| crystal | symmetry | case | theory | remark | theoretical electronic band gap [eV] | experiment |
|---|---|---|---|---|---|---|
| Bi₄Mg₅Sr | P3̄m1, No. 164 | - | r2SCAN0 | - | 1.5 | - |
| SnGeSiO₆ | P312, No. 149 | biaxial ε∥ = -1.5%, (0001) plane | hybrid DFT (HSE06) | - | 4.6 | - |
| CuIrCa₂C | P4/mmm, No. 123 | - | DFT (PBEsol) | - | 0.0 | - |
| AlGa₂Sb₃ | P6₃mc, No. 186 | - | DFT (r2SCAN) | - | 0.6 | - |
| BiMgK | P4/nmm, No. 129 | at 2 gigapascals | hybrid DFT (HSE06) | - | 1.2 | BiMgK (P4/nmm) at ambient pressure: band gap 0.02 eV (single crystal, 5.2 K, scanning tunnelling spectroscopy) |
| Ca2As2O7 | P-1 | - | DFT (r2SCAN) | doubtful: two programs disagree under PBEsol | 4.3 | - |
| CdCu₂GeS₂Se₂ | Fmm2, No. 42 | biaxial ε∥ = -2.4%, (001) plane | hybrid DFT (HSE06) | - | 1.3 | - |
| NbFr₂SeCl₅ | I4mm, No. 107 | uniaxially strained by -3% along [001] | TASK | - | 2.4 | - |
| Al₂Ag₃Cu₃ | P6̄2m, No. 189 | - | DFT (PBEsol) | - | 0.0 | - |
| rocksalt tantalum carbide | - | biaxial ε∥ = -1.6%, (110) plane | HSE03+SOC | - | 0.0 | - |
| InVO4 | I41/a | - | DD-r2SCANH | - | 3.7 | - |
| PbSnBeMgP₂As₂ | P1, No. 1 | - | HISS+SOC | - | 1.0 | - |
| CuCo₃Ta₂ | R3̄m, No. 166 | - | HSE12 | - | 0.0 | - |
| hexagonal Al₄SiC₄ | - | biaxial ε∥ = -0.75%, (0001) plane | DFT (PBEsol) | - | 1.0 | unstrained Al4SiC4 (hexagonal wurtzite-type Al4SiC4, P63mc): band gap 2.5 eV (phase modulated spectroscopic ellipsometry) |
| SnPb₇Se₈ | P4/mmm, No. 123 | - | r2SCAN0 | doubtful: the k-mesh, or the interpolation on it, may be too coarse | 1.2 | - |
| Rh₂BaAs₂ | I4/mmm, No. 139 | fixed BaRh₂P₂ cell | r2SCAN+D3(BJ)+SOC | - | 0.0 | - |
| Au₂MgF₈ | C2/m, No. 12 | - | HSE06+D3(BJ) | - | 3.9 | - |
| RbC₂O₂ | C2/m, No. 12 | - | TASK | - | 3.4 | - |
| ZnTe | P42/mnm | - | r2SCAN+D3(BJ) | - | 2.0 | ZnTe (F-43m): band gap 2.26 eV (298 K) |
| NiCo₇Ti₄ | P2/m, No. 10 | - | PBEsol+DMFT | - | 0.0 | - |
| InRb₂CsI₆ | R3, No. 146 | fixed CsRb₂YI₆ cell | evGW@r2SCAN | - | 4.6 | - |
| RbAu (rubidium auride) | Fm3̄m, No. 225 | fixed CsAu cell | RS-DDH | - | 3.7 | - |
| SiGeSb | P-3m1 | - | hybrid DFT (HSE06) | - | 0.0 | - |
| Sc₃Gd₃TeO₁₂ | R3, No. 146 | - | hybrid DFT (HSE06) | - | 5.1 | - |
| Ag₈Re | I4/mmm, No. 139 | - | HSEsol | - | 0.0 | - |
| B2 RuAl | Pm-3m | -1.5% biaxial strain in the (110) plane | hybrid DFT (HSE06) | - | 0.0 | unstrained RuAl (Pm-3m): band gap 0 eV (metallic, no gap) |
| B3 magnesium selenide | - | biaxial ε∥ = -1.5%, (110) plane | PBE0 | - | 4.3 | unstrained MgSe (zinc blende, F-43m): band gap 4.05 eV (300 K) |
| InSrS₂Cl | C2/m, No. 12 | - | hybrid DFT (HSE06) | - | 2.8 | - |
| LuIn3O4F4 | P1 | - | r2SCAN50+SOC | - | 6.4 | - |
| Be2Hg4TeSe5 | Cm | -3% biaxial strain in the (001) plane | PBE0 | - | 1.7 | - |
| AuPbSnI₇ | P1, No. 1 | - | hybrid DFT (HSE06) | - | 1.4 | - |
| Hf2CuNi | Amm2 | on the lattice of Hf2PtNi | HSE12s | - | 0.0 | - |